Nb in #229 / AM05 / average DOS within approximately ±0.2 eV of the Fermi level 1.457 states/eV per atom / mean Fermi velocity ⟨vF⟩ 5.801 10⁵ m/s
Na2V3S6Te in #189, +2.25% shear strain between [0001] and [1-100] / DFT (r2SCAN) / nearest-neighbor distance averaged over all atoms 2.447 angstrom / shortest Te–neighbor distance in the first coordination shell 2.765 angstrom / longest Te bond length in the first coordination shell 2.765 angstrom
NiZnPBr in #160 / rev-vdW-DF2 / calculated bandgap energy 0.0 eV
GeSi3 in #160, at 1 GPa / Tersoff (force field) / cell volume per atom 20 Å3/atom
CdZn4Se5 in #119 / PBE+D3 / calculated minimum vertical band gap 0.938 eV [expt.: Cd0.2Zn0.8Se (alloy, zincblende, F-43m): band gap = 2.37 eV (film, 300 K, spectroscopic ellipsometry)]
Ta3NbRu4 in #139 / PBE+SOC / calculated bandgap energy 0.0 eV
NbTa3Si4 in #47 / DFT (LDA) / average DOS within approximately ±0.2 eV of the Fermi level 0.446 states/eV per atom
PbGeSi2O8 in #6, on the lattice of WGeSi2O8 / DFT-PBE / calculated bandgap energy 1.3 eV
NbReGe2Si2 in #8, +1% biaxial strain in the (001) plane / DFT-PBEsol / longest Ge bond length in the first coordination shell 2.717 angstrom / out-of-plane strain ε⊥ for the (001) orientation -0.577 %
EuBi2O4Br in #123, -2.4% biaxial strain in the (001) plane / PET-OMat-S (machine-learned potential) / strain energy 13.41 meV atom⁻¹ / mean in-plane stress (negative in compression) -5.036 GPa
Rb12IClBr10 in #12, at 3 GPa / HSE06@PBE / calculated minimum vertical band gap 5.248 eV
Hg3SSeTe in #156, +0.8% biaxial strain in the (0001) plane / DFT-PBE / strain energy 0.860 meV atom⁻¹ / mean in-plane stress (negative in compression) 0.564 GPa
SiGe in #194 / GFN1-xTB (tight binding) / average DOS within approximately ±0.2 eV of the Fermi level 0.469 states/eV per atom / mean Fermi velocity ⟨vF⟩ 6.433 10⁵ m/s / relative total energy (I-4m2 phase taken as zero) -56.18 meV atom⁻¹
Co4NiSi10 in #87 / GFN1-xTB (tight binding) / cell volume per atom 14 Å3/atom
InGaAlSb3 in #1, P1 order with 62% unlike pairs / DFT-PBEsol / calculated bandgap energy 0.3 eV
rock-salt SiC in Fm-3m / DFT (r2SCAN) / cell volume per atom 8 Å3/atom [expt.: SiC (R3m): volume = 10.35 Å³/atom (diffraction)]
CrOCl, sheet / DFT-PBEsol / IP 5.5 eV
Ti3InN4 in #221 / DFT-PBE / bulk elastic modulus 237 GPa
HgZnSSe in #160, +3% biaxial strain in the (0001) plane / Stillinger-Weber (force field) / cell volume per atom 25 Å3/atom
Ga2AlPAs2 in #156 / DFT-PBE / heat of formation -0.4 eV per atom
GaAlAsSb in #156 / DFT-PBE / a 4.227 angstrom / length of lattice vector c 20.74 angstrom / crystallographic density Dx 4.554 g cm⁻³ / nearest-neighbor distance averaged over all atoms 2.556 angstrom
TaNbAsP in #25, +1.5% biaxial strain in the (001) plane / DFT (r2SCAN) / longest As bond length in the first coordination shell 2.627 angstrom / out-of-plane strain ε⊥ for the (001) orientation -1.267 %
AlB2-type TaB2 in P6/mmm / DFT-PBEsol / cell volume per atom 9 Å3/atom [expt.: volume = 8.90 Å³/atom (diffraction)]
HfZrO4 in #65 / GW (G0W0@PBE) / calculated bandgap energy 5.1 eV
AuSn2 in I4/mmm, -2.4% biaxial strain in the (001) plane / DFT-PBEsol (remark: doubtful: the k-mesh, or the interpolation on it, may be too coarse) / average DOS within approximately ±0.2 eV of the Fermi level 0.344 states/eV per atom / mean Fermi velocity ⟨vF⟩ 9.617 10⁵ m/s
NaCoCrF6 in #102 / PBE+U / largest local magnetic moment (spin contribution) 2.940 μB
GeZr2O6 in #21 / DFT-PBEsol / average electron effective mass 0.71 m_e
CoPt3AgCd3 in #99 / PET-OMat-S (machine-learned potential) / heat of formation 0.0 eV per atom
β-Si3N4 in #176, +1% biaxial strain in the (0001) plane / PET-OMat-S+D3(BJ) (machine-learned potential) / strain energy 3.519 meV atom⁻¹ / mean in-plane stress (negative in compression) 5.339 GPa
ReMo3S4Te4 in #156 / rVV10 / heat of formation -0.4 eV per atom
MnFePtNi in #25 / DFT (r2SCAN) / cell volume per atom 13 Å3/atom
AgCu2Al in #216 / DFT-PBEsol / cell volume per atom 13 Å3/atom